Relaxed structures from a DFT study of Ce on Ta's site in SrBi2Ta2O9 (Cmc21)

They can include metastable forms and reference structures, such as a clean host or a free molecule. Learned potentials proposed many of the starting structures, and made any amorphous part.

A periodic cell (Bi16CeO72Sr8Ta15, charge -1), relaxed in r2SCAN with forces of up to 0.12 eV/Å left:
112
Lattice="0 0 -11.1166 0 11.1055 -5.5583 12.5713 -2.7764 0" pbc="T T T"
O 10.386 8.438 -15.549
O 1.704 8.442 -15.363
O 6.293 8.425 -15.112
O 12.528 3.928 -14.096
O 8.603 4.6 -14.063
O 3.944 7.341 -14.077
Ta 10.444 4.176 -13.991
Ta 2.1 6.965 -14.006
Sr 12.561 6.903 -13.931
Bi 5.071 3.998 -13.534
Bi 7.555 6.767 -13.532
Bi 5.031 9.518 -13.518
O 2.111 5.381 -12.867
O 10.389 2.671 -12.771
O 10.393 8.221 -12.755
O 1.727 2.651 -12.583
O 10.849 5.483 -12.587
O 1.672 8.131 -12.524
O 6.351 2.704 -12.342
O 6.283 5.468 -12.333
O 6.301 8.233 -12.321
O 12.529 1.676 -11.377
O 8.628 0.971 -11.345
O 3.967 3.816 -11.316
Ta 2.123 4.185 -11.27
O 8.605 6.587 -11.321
O 12.543 7.185 -11.294
O 3.965 9.279 -11.258
Sr 0.009 1.386 -11.177
Ta 10.482 1.381 -11.218
Sr 12.535 4.163 -11.166
Ta 10.461 6.938 -11.215
Ta 2.119 9.678 -11.212
Bi 7.603 4.375 -10.768
Bi 7.57 -1.215 -10.742
Bi 5.104 1.579 -10.724
Bi 5.043 7.114 -10.74
O 2.192 0.171 -10.275
O 2.115 5.718 -10.06
O 10.414 2.867 -9.976
O 10.445 8.429 -9.97
O 1.603 2.992 -9.868
O 10.878 0.071 -9.823
O 10.835 5.612 -9.821
O 1.651 8.4 -9.787
O 6.301 0.085 -9.564
O 6.41 2.907 -9.583
O 6.315 5.66 -9.557
O 6.309 8.421 -9.541
O 8.61 -0.984 -8.555
O 12.484 -1.715 -8.536
O 4.295 1.826 -8.502
O 12.53 3.892 -8.536
O 8.612 4.565 -8.529
Ta 2.094 6.938 -8.465
O 3.938 7.317 -8.535
Ta 10.475 -1.381 -8.428
Ce 2.231 1.399 -8.438
Sr 12.543 1.405 -8.377
Ta 10.456 4.177 -8.427
Sr 12.545 6.942 -8.41
Bi 7.573 1.186 -7.952
Bi 5.111 3.973 -8.006
Bi 7.571 6.779 -7.97
Bi 5.043 9.548 -7.976
O 2.157 -0.44 -7.302
O 10.402 2.658 -7.205
O 2.085 5.43 -7.234
O 10.448 8.214 -7.212
O 1.645 8.211 -7.054
O 10.866 -0.071 -7.034
O 10.859 5.472 -7.035
O 1.536 2.791 -6.91
O 6.277 -0.098 -6.766
O 6.306 5.489 -6.754
O 6.306 8.231 -6.778
O 6.384 2.731 -6.739
O 8.61 0.967 -5.77
O 3.949 3.795 -5.768
O 8.62 6.569 -5.775
O 12.555 7.187 -5.751
O 3.95 9.271 -5.815
O 12.496 1.7 -5.661
Ta 2.114 4.167 -5.653
Ta 10.468 6.943 -5.652
Ta 2.11 9.678 -5.726
Sr 12.537 -1.39 -5.585
Ta 10.462 1.395 -5.645
Sr 12.561 4.178 -5.611
Bi 7.552 -1.212 -5.192
Bi 5.077 1.577 -5.193
Bi 7.561 4.354 -5.204
Bi 5.053 7.111 -5.221
O 2.119 0.161 -4.532
O 2.088 5.721 -4.463
O 10.342 2.894 -4.415
O 10.842 0.066 -4.253
O 10.847 5.626 -4.261
O 1.706 2.89 -4.218
O 6.285 0.096 -4
O 6.327 2.88 -3.992
O 6.274 5.643 -3.986
O 12.57 -1.637 -2.976
O 8.613 -1.019 -2.969
O 3.964 1.747 -3.01
Ta 10.464 -1.374 -2.871
Ta 2.116 1.387 -2.903
Sr 12.568 1.4 -2.856
Bi 7.575 1.202 -2.396
O 2.127 -0.216 -1.806
O 10.874 -0.083 -1.481
O 6.289 -0.099 -1.221

A periodic cell (Bi16CeO72Sr8Ta15, charge +1), relaxed in r2SCAN with forces of up to 0.24 eV/Å left:
112
Lattice="0 0 -11.1166 0 11.1055 -5.5583 12.5713 -2.7764 0" pbc="T T T"
O 10.395 8.436 -15.563
O 1.695 8.431 -15.382
O 6.262 8.417 -15.07
O 12.529 3.909 -14.128
O 8.604 4.575 -14.061
O 3.942 7.335 -14.092
Ta 10.472 4.16 -13.994
Sr 12.556 6.902 -13.953
Ta 2.083 6.96 -14.024
Bi 5.066 3.997 -13.472
Bi 7.533 6.788 -13.477
Bi 5.001 9.499 -13.481
O 2.098 5.395 -12.871
O 10.385 2.66 -12.787
O 10.401 8.205 -12.772
O 1.734 2.667 -12.621
O 10.846 5.478 -12.599
O 1.662 8.156 -12.569
O 6.38 2.706 -12.282
O 6.28 5.463 -12.28
O 6.268 8.219 -12.289
O 12.523 1.679 -11.386
O 3.96 3.795 -11.37
O 8.627 0.953 -11.349
Ta 2.115 4.186 -11.28
O 8.59 6.592 -11.274
O 12.57 7.203 -11.326
Sr 0.004 1.392 -11.215
Ta 10.486 1.377 -11.224
Sr 12.532 4.161 -11.187
Ta 10.454 6.938 -11.223
O 3.942 9.203 -11.238
Ta 2.088 9.693 -11.227
Bi 5.149 1.587 -10.772
Bi 7.525 -1.251 -10.706
Bi 7.608 4.353 -10.749
Bi 4.929 7.139 -10.707
O 2.257 0.171 -10.267
O 2.139 5.713 -10.07
O 10.382 2.871 -9.991
O 10.464 8.433 -9.986
O 1.554 2.974 -9.911
O 10.863 0.061 -9.829
O 10.838 5.622 -9.838
O 1.626 8.4 -9.817
O 6.259 0.076 -9.508
O 6.517 2.825 -9.515
O 6.298 8.331 -9.524
O 6.107 5.45 -9.421
O 4.155 2.441 -8.589
O 12.509 3.906 -8.589
O 12.501 -1.722 -8.541
O 8.599 -1.042 -8.524
Ce 2.19 1.426 -8.471
O 8.605 4.595 -8.541
Ta 2.044 6.961 -8.486
O 3.906 7.338 -8.533
Ta 10.483 -1.396 -8.441
Sr 12.521 1.416 -8.407
Ta 10.456 4.183 -8.442
Sr 12.542 6.969 -8.432
Bi 7.666 1.064 -7.935
Bi 5.42 3.926 -7.916
Bi 7.594 6.805 -7.917
Bi 5.003 9.484 -7.924
O 2.261 -0.392 -7.302
O 1.961 5.476 -7.254
O 10.425 2.663 -7.208
O 10.49 8.216 -7.231
O 10.871 -0.071 -7.054
O 10.87 5.478 -7.051
O 1.615 8.241 -7.081
O 1.534 2.792 -6.95
O 6.272 -0.122 -6.729
O 6.491 2.64 -6.684
O 6.316 5.442 -6.746
O 6.311 8.204 -6.734
O 4 3.98 -6.15
O 8.635 0.913 -5.755
O 8.613 6.591 -5.835
O 3.934 9.218 -5.827
Ta 10.466 1.384 -5.654
Ta 2.124 4.196 -5.726
Ta 10.48 6.942 -5.667
O 12.564 7.199 -5.735
Ta 2.091 9.678 -5.731
Sr 12.551 -1.373 -5.595
O 12.542 1.668 -5.638
Sr 12.559 4.162 -5.641
Bi 7.54 -1.299 -5.174
Bi 5.132 1.478 -5.097
Bi 4.991 7.1 -5.13
Bi 7.642 4.317 -5.028
O 2.15 0.151 -4.529
O 2.147 5.713 -4.49
O 10.332 2.898 -4.439
O 10.847 0.068 -4.257
O 1.886 2.902 -4.279
O 10.826 5.622 -4.281
O 6.289 0.029 -3.975
O 6.285 5.639 -3.956
O 6.353 2.848 -3.944
O 8.607 -1.051 -2.952
O 0.034 1.182 -3.015
O 4.021 1.699 -2.957
Ta 10.472 -1.368 -2.885
Ta 2.151 1.387 -2.908
Sr 0.035 4.139 -2.885
Bi 7.607 1.14 -2.341
O 2.13 -0.202 -1.797
O 10.873 -0.081 -1.497
O 6.246 -0.09 -1.165

A periodic cell (Bi16CeO72Sr8Ta15, atomic moments summing to 0.9 μB), relaxed in r2SCAN with forces of up to 0.12 eV/Å left:
112
Lattice="0 0 -11.1166 0 11.1055 -5.5583 12.5713 -2.7764 0" pbc="T T T"
O 10.386 8.436 -15.557
O 1.705 8.435 -15.37
O 6.274 8.42 -15.091
O 12.527 3.916 -14.111
O 8.605 4.588 -14.077
O 3.945 7.333 -14.084
Ta 10.459 4.164 -13.994
Ta 2.096 6.959 -14.013
Sr 12.556 6.894 -13.94
Bi 5.07 3.997 -13.507
Bi 7.544 6.781 -13.513
Bi 5.009 9.509 -13.494
O 2.107 5.383 -12.867
O 10.387 2.661 -12.782
O 10.399 8.21 -12.764
O 1.736 2.655 -12.598
O 10.844 5.475 -12.59
O 1.666 8.135 -12.543
O 6.367 2.703 -12.323
O 6.287 5.465 -12.316
O 6.288 8.227 -12.306
O 12.527 1.671 -11.379
O 8.626 0.964 -11.346
O 3.969 3.803 -11.329
Ta 2.122 4.182 -11.273
O 8.601 6.595 -11.295
O 12.562 7.192 -11.316
Sr 0.006 1.388 -11.195
Ta 10.482 1.377 -11.221
Sr 12.536 4.156 -11.174
Ta 10.461 6.937 -11.219
O 3.958 9.239 -11.249
Ta 2.108 9.681 -11.219
Bi 7.614 4.377 -10.762
Bi 7.539 -1.234 -10.729
Bi 5.13 1.595 -10.749
Bi 5.001 7.115 -10.72
O 2.24 0.172 -10.273
O 2.126 5.712 -10.064
O 10.402 2.869 -9.985
O 10.462 8.428 -9.976
O 1.586 2.981 -9.882
O 10.865 0.064 -9.824
O 10.845 5.616 -9.83
O 1.645 8.396 -9.801
O 6.462 2.885 -9.565
O 6.279 0.083 -9.537
O 6.26 5.598 -9.506
O 6.306 8.386 -9.534
O 12.526 3.896 -8.56
O 12.489 -1.729 -8.542
O 8.6 -1.015 -8.53
O 4.264 2.046 -8.502
O 8.618 4.583 -8.539
Ta 2.075 6.946 -8.473
O 3.929 7.319 -8.533
Ta 10.47 -1.391 -8.435
Ce 2.185 1.402 -8.447
Sr 12.53 1.41 -8.394
Ta 10.462 4.179 -8.434
Sr 12.548 6.955 -8.42
Bi 5.247 3.939 -7.95
Bi 7.581 6.792 -7.963
Bi 5.023 9.515 -7.951
Bi 7.617 1.135 -7.945
O 2.221 -0.439 -7.314
O 10.415 2.659 -7.208
O 2.034 5.446 -7.244
O 10.474 8.212 -7.22
O 1.634 8.222 -7.066
O 10.87 -0.075 -7.044
O 10.872 5.473 -7.042
O 1.521 2.788 -6.928
O 6.316 5.465 -6.75
O 6.309 8.214 -6.758
O 6.272 -0.106 -6.749
O 6.451 2.69 -6.712
O 3.968 3.855 -5.94
O 8.623 0.94 -5.771
O 8.618 6.572 -5.803
O 3.944 9.24 -5.828
Ta 10.464 1.388 -5.651
Ta 2.11 4.177 -5.684
Ta 10.471 6.94 -5.658
O 12.566 7.192 -5.74
Ta 2.101 9.678 -5.726
Sr 12.536 -1.384 -5.582
O 12.515 1.684 -5.649
Sr 12.562 4.169 -5.624
Bi 7.546 -1.254 -5.185
Bi 5.113 1.53 -5.161
Bi 5.022 7.108 -5.18
Bi 7.61 4.335 -5.114
O 2.134 0.155 -4.533
O 2.112 5.713 -4.473
O 10.334 2.895 -4.43
O 10.839 0.066 -4.254
O 10.842 5.623 -4.271
O 1.787 2.894 -4.243
O 6.291 0.071 -3.993
O 6.34 2.87 -3.971
O 6.282 5.644 -3.976
O 8.61 -1.043 -2.958
O 0.017 1.162 -2.992
O 3.993 1.726 -2.987
Ta 10.466 -1.374 -2.876
Ta 2.137 1.384 -2.905
Sr 0.016 4.152 -2.867
Bi 7.591 1.171 -2.369
O 2.13 -0.212 -1.803
O 10.872 -0.085 -1.487
O 6.269 -0.101 -1.199

A periodic cell (Bi16CeO72Sr8Ta15, charge +1), relaxed in r2SCAN with forces of up to 0.40 eV/Å left:
112
Lattice="0 0 -11.1166 0 11.1055 -5.5583 12.5713 -2.7764 0" pbc="T T T"
O 10.387 8.435 -15.536
O 1.678 8.441 -15.358
O 6.289 8.474 -15.101
O 12.515 3.937 -14.09
O 8.61 4.603 -14.133
O 3.946 7.333 -14.119
Ta 10.49 4.178 -13.981
Ta 2.088 6.979 -14.011
Sr 12.564 6.939 -13.931
Bi 5.054 4.053 -13.574
Bi 7.58 6.804 -13.519
Bi 5.019 9.55 -13.505
O 2.089 5.41 -12.857
O 10.415 2.671 -12.772
O 10.408 8.224 -12.753
O 1.708 2.655 -12.563
O 10.836 5.488 -12.582
O 1.676 8.162 -12.538
O 6.334 2.664 -12.432
O 6.315 5.458 -12.357
O 6.282 8.214 -12.329
O 8.637 0.976 -11.366
O 3.969 3.844 -11.43
O 12.561 1.656 -11.342
Ta 2.123 4.203 -11.275
O 8.605 6.583 -11.299
O 12.56 7.188 -11.274
O 3.961 9.279 -11.294
Ta 10.488 1.376 -11.214
Sr 12.547 4.159 -11.159
Ta 10.467 6.942 -11.196
Ta 2.099 9.689 -11.191
Sr 0.025 1.399 -11.143
Bi 5.176 1.58 -10.93
Bi 7.579 -1.206 -10.773
Bi 7.64 4.384 -10.808
Bi 4.995 7.165 -10.793
O 2.189 0.141 -10.181
O 10.431 2.87 -9.986
O 2.146 5.712 -10.045
O 10.44 8.434 -9.96
O 10.882 0.075 -9.818
O 1.726 2.983 -9.829
O 10.86 5.616 -9.821
O 1.688 8.401 -9.774
O 6.254 3.034 -9.706
O 6.335 0.16 -9.615
O 6.311 5.685 -9.583
O 6.285 8.415 -9.567
O 8.622 -0.913 -8.56
O 8.622 4.575 -8.595
O 12.509 -1.654 -8.518
O 12.554 3.886 -8.528
O 3.961 7.26 -8.518
Ta 10.515 -1.38 -8.422
Ce 2.324 1.425 -8.407
Sr 12.568 1.385 -8.366
Ta 10.462 4.164 -8.433
Ta 2.093 6.924 -8.439
Sr 12.544 6.929 -8.398
Bi 5.068 4.325 -8.296
Bi 7.637 1.055 -7.995
Bi 5.042 9.492 -7.991
O 4.539 1.752 -7.913
Bi 7.628 6.773 -7.947
O 2.125 -0.36 -7.265
O 5.67 2.369 -7.254
O 10.399 2.657 -7.212
O 2.115 5.416 -7.213
O 10.425 8.201 -7.209
O 10.844 -0.075 -7.024
O 10.854 5.465 -7.039
O 1.663 8.214 -7.038
O 1.605 2.77 -6.904
O 6.344 5.344 -6.882
O 6.353 -0.198 -6.801
O 6.329 8.213 -6.776
O 8.585 0.987 -5.787
O 8.615 6.521 -5.774
O 3.954 9.256 -5.769
O 12.475 1.667 -5.671
O 12.547 7.197 -5.746
Ta 2.113 9.678 -5.703
Sr 12.537 -1.372 -5.589
Ta 10.458 1.4 -5.641
Ta 2.142 4.162 -5.613
Sr 12.552 4.156 -5.622
Ta 10.491 6.943 -5.649
O 3.948 3.788 -5.547
Bi 7.546 -1.223 -5.193
Bi 5.016 7.165 -5.168
Bi 7.663 4.414 -5.093
Bi 4.896 1.573 -5.025
O 2.156 0.154 -4.497
O 2.042 5.727 -4.45
O 10.34 2.901 -4.417
O 10.856 5.629 -4.263
O 10.803 0.063 -4.237
O 1.661 2.876 -4.202
O 6.327 2.871 -4.074
O 6.26 0.059 -3.965
O 6.322 5.692 -4
O 0.006 1.119 -2.963
O 3.94 1.783 -2.989
Ta 10.446 -1.374 -2.856
O 8.594 -1.026 -2.89
Ta 2.049 1.39 -2.872
Sr 12.551 1.403 -2.854
Bi 7.612 1.166 -2.471
O 2.13 -0.194 -1.751
O 10.897 -0.091 -1.472
O 6.264 -0.062 -1.21

A periodic cell (Bi36CeO162Sr18Ta35, charge +1), relaxed in r2SCAN:
252
Lattice="12.5713 8.3291 0 12.5713 -8.3291 0 0 0 -16.6749" pbc="T T T"
Bi 5.149 1.615 -16.355
Bi 7.514 -1.246 -16.315
Bi 17.54 -1.15 -16.319
Bi 20.139 1.546 -16.301
Bi 17.612 4.301 -16.321
Bi 7.612 4.372 -16.346
O 2.264 0.129 -15.784
O 14.709 -2.639 -15.596
O 14.704 2.882 -15.574
O 14.117 -5.374 -15.485
O 10.433 -2.714 -15.528
O 22.997 0.083 -15.541
O 10.441 2.859 -15.536
O 10.902 -5.501 -15.407
O 10.827 0.061 -15.401
O 14.253 0.085 -15.399
O 10.881 5.605 -15.402
O 14.3 5.63 -15.381
O 6.293 -2.711 -15.112
O 18.889 0.026 -15.108
O 6.268 0.065 -15.088
O 6.53 2.822 -15.1
O 18.852 2.825 -15.099
O 18.703 -2.873 -15.015
O 12.542 -1.604 -14.158
O 4.137 2.49 -14.211
O 12.529 -7.279 -14.105
O 8.615 -1.059 -14.074
O 16.508 -1.005 -14.114
O 21.205 1.768 -14.122
O 12.575 3.909 -14.104
O 16.532 4.534 -14.093
O 8.631 4.585 -14.127
Ta 10.5 -6.941 -14.011
Sr 12.543 -4.121 -13.988
Ta 10.493 -1.394 -14.02
Ta 14.66 -1.361 -14.043
Ce 2.209 1.43 -14.037
Sr 12.559 1.389 -13.993
Ta 10.469 4.166 -14.012
Ta 14.68 4.158 -14.008
Sr 12.59 6.895 -13.964
Bi 7.575 -4.397 -13.525
Bi 18.004 -4.395 -13.507
Bi 5.044 -1.655 -13.503
Bi 20.184 -1.516 -13.47
Bi 7.667 1.052 -13.515
Bi 17.627 1.185 -13.507
O 14.544 -2.817 -12.783
O 2.229 -0.337 -12.792
O 14.704 2.633 -12.799
O 10.438 2.68 -12.751
O 10.519 -2.869 -12.74
O 22.999 -0.091 -12.748
O 10.912 -5.611 -12.621
O 10.876 -0.066 -12.63
O 14.251 -0.061 -12.63
O 14.273 5.388 -12.563
O 10.881 5.48 -12.617
O 14.114 -5.536 -12.522
O 6.321 -2.924 -12.314
O 18.896 -2.887 -12.331
O 6.289 -0.134 -12.302
O 18.903 -0.119 -12.307
O 6.486 2.628 -12.275
O 18.877 2.638 -12.318
O 16.579 -4.36 -11.742
O 21.2 -1.753 -11.382
O 8.648 -4.569 -11.344
Ta 14.712 -4.146 -11.291
O 8.651 0.921 -11.32
O 16.528 0.973 -11.333
O 12.567 1.628 -11.31
O 12.57 7.174 -11.314
Sr 12.575 -6.956 -11.172
Ta 10.491 -4.182 -11.225
O 12.599 -3.894 -11.172
O 3.982 -1.873 -11.241
Sr 12.589 -1.401 -11.214
Ta 10.488 1.36 -11.224
Ta 14.678 1.363 -11.248
Sr 12.56 4.135 -11.197
Ta 10.504 6.924 -11.232
Ta 14.713 6.881 -11.219
Bi 7.582 -1.278 -10.726
Bi 17.575 -1.216 -10.681
Bi 5.14 1.482 -10.683
Bi 20.135 1.536 -10.731
Bi 17.616 4.31 -10.73
Bi 7.649 4.316 -10.596
O 10.411 -2.69 -9.976
O 14.782 -2.653 -10.013
O 2.143 0.077 -10.012
O 23.051 0.072 -9.961
O 10.416 2.855 -9.977
O 14.691 2.862 -10.001
O 10.868 -5.506 -9.837
O 14.495 -5.452 -9.842
O 10.898 0.047 -9.834
O 14.275 0.061 -9.843
O 10.854 5.6 -9.841
O 14.224 5.577 -9.809
O 6.326 -2.727 -9.527
O 18.862 -2.689 -9.537
O 6.308 0.052 -9.55
O 18.875 0.091 -9.532
O 18.871 2.837 -9.526
O 6.342 2.859 -9.526
O 12.631 -7.142 -8.576
O 12.597 -1.665 -8.555
O 16.537 -0.988 -8.565
Ta 10.487 -6.931 -8.451
Sr 12.628 -4.194 -8.454
Ta 10.487 -1.393 -8.458
Ta 14.68 -1.395 -8.469
O 8.636 -1.016 -8.539
Ta 2.165 1.382 -8.469
O 4.036 1.659 -8.536
O 21.213 1.739 -8.519
O 12.544 3.879 -8.53
Ta 14.683 4.167 -8.464
O 8.629 4.537 -8.536
O 16.527 4.518 -8.544
Sr 12.589 1.37 -8.428
Ta 10.509 4.156 -8.436
Sr 12.583 6.962 -8.429
Bi 7.556 -4.343 -7.97
Bi 17.616 1.229 -7.964
Bi 17.627 -4.351 -7.902
Bi 5.036 -1.58 -7.947
Bi 20.119 -1.543 -7.937
Bi 7.594 1.187 -7.899
O 10.484 -2.874 -7.195
O 14.719 -2.896 -7.236
O 2.127 -0.139 -7.248
O 23.096 -0.09 -7.197
O 14.677 2.649 -7.225
O 10.433 2.673 -7.194
O 10.907 -5.62 -7.067
O 14.342 -5.645 -7.064
O 10.893 -0.073 -7.069
O 14.277 -0.086 -7.057
O 10.885 5.486 -7.062
O 14.267 5.456 -7.057
O 6.316 -2.888 -6.763
O 18.851 -2.867 -6.758
O 6.28 -0.116 -6.765
O 18.876 -0.087 -6.762
O 18.854 2.688 -6.758
O 6.34 2.676 -6.737
O 8.646 -4.568 -5.776
O 16.556 -4.529 -5.773
O 12.604 -3.941 -5.766
O 3.962 -1.796 -5.799
O 21.208 -1.751 -5.791
O 8.632 0.974 -5.793
O 16.524 0.997 -5.758
O 12.561 1.63 -5.76
Sr 12.606 -6.955 -5.656
Ta 10.491 -4.192 -5.686
Ta 14.691 -4.183 -5.678
Sr 12.573 -1.418 -5.657
Ta 10.491 1.361 -5.671
Ta 14.678 1.364 -5.695
Ta 10.489 6.925 -5.677
Ta 14.683 6.924 -5.687
O 12.593 7.172 -5.746
Sr 12.584 4.148 -5.645
Bi 7.548 -1.25 -5.184
Bi 17.6 -1.215 -5.183
Bi 5.043 1.552 -5.162
Bi 20.134 1.559 -5.187
Bi 7.562 4.333 -5.159
Bi 17.62 4.315 -5.191
O 14.695 -2.663 -4.462
O 2.158 0.124 -4.494
O 14.691 2.87 -4.452
O 10.467 -2.704 -4.423
O 23.039 0.074 -4.418
O 10.434 2.846 -4.415
O 10.896 -5.51 -4.295
O 14.305 -5.489 -4.288
O 10.876 0.045 -4.29
O 14.246 0.066 -4.289
O 10.877 5.598 -4.294
O 14.293 5.618 -4.279
O 6.312 -2.711 -3.993
O 18.856 -2.674 -3.982
O 6.284 0.078 -4
O 18.878 0.089 -3.986
O 18.852 2.842 -3.983
O 6.325 2.86 -3.979
O 12.594 -7.203 -2.996
O 12.557 -1.64 -2.972
O 8.619 -0.986 -3.008
O 16.52 -0.993 -3.014
O 3.974 1.772 -2.98
O 21.212 1.762 -3.003
O 12.566 3.896 -2.999
O 16.526 4.541 -2.978
O 8.626 4.554 -2.993
Ta 10.493 -6.938 -2.903
Sr 12.585 -4.167 -2.888
Ta 10.472 -1.394 -2.899
Ta 14.672 -1.364 -2.922
Ta 2.123 1.377 -2.903
Sr 12.563 1.386 -2.875
Ta 10.476 4.173 -2.899
Ta 14.678 4.158 -2.918
Sr 12.573 6.937 -2.88
Bi 7.577 -4.356 -2.39
Bi 17.617 -4.318 -2.41
Bi 5.022 -1.597 -2.41
Bi 20.108 -1.537 -2.406
Bi 7.568 1.18 -2.439
Bi 17.618 1.231 -2.442
O 2.14 -0.191 -1.768
O 14.688 -2.881 -1.711
O 14.708 2.649 -1.675
O 10.383 -2.868 -1.648
O 23.047 -0.093 -1.638
O 10.454 2.691 -1.635
O 10.894 -5.621 -1.518
O 14.276 -5.64 -1.521
O 10.863 -0.06 -1.512
O 14.271 -0.076 -1.508
O 14.223 5.435 -1.519
O 10.873 5.489 -1.506
O 6.329 -2.869 -1.202
O 18.853 -2.843 -1.19
O 6.258 -0.071 -1.206
O 18.854 -0.081 -1.223
O 6.358 2.725 -1.209
O 18.85 2.683 -1.21
O 16.523 -4.554 -0.285
O 12.539 -3.857 -0.283
O 3.957 -1.883 -0.291
O 8.637 -4.601 -0.234
Ta 14.684 -4.149 -0.165
O 21.193 -1.77 -0.184
O 16.516 0.935 -0.183
O 8.61 1.002 -0.235
O 12.576 1.622 -0.198
Ta 14.687 6.877 -0.165
O 12.585 7.175 -0.186
Sr 12.578 -6.965 -0.111
Ta 10.496 -4.186 -0.128
Sr 12.561 -1.376 -0.11
Ta 10.451 1.37 -0.126
Ta 14.663 1.381 -0.13
Sr 12.562 4.145 -0.085
Ta 10.483 6.929 -0.112
